Benchmark for walstromite (BaCa2Si3O9)

Density. Experiment gives 3.73 g/cm³ (walstromite, synthetic, X-ray cell) and 3.67 g/cm³ (walstromite, natural, specific gravity). Calculations give 3.71 g/cm³ with r2SCAN, 3.76 g/cm³ with r2SCAN+rVV10 and 3.68 g/cm³ with HSE06.

Volume. In the lab it is 13.20 Å³/atom (diffraction), 13.19 Å³/atom (diffraction) and 13.27 Å³/atom (diffraction). Calculations give 13.4 Å³/atom with HSE06, 13.11 Å³/atom with r2SCAN+rVV10 and 13.29 Å³/atom with r2SCAN.